DFT results

Within rSCAN, platinum silicide (P6₃mc) (remark: doubtful: it includes the strain energy of another functional's geometry) is found to have a formation energy of -0.36 eV/atom. In the lab, PtSi (Pnma) shows a formation enthalpy of -120 kJ/mol (298.15 K).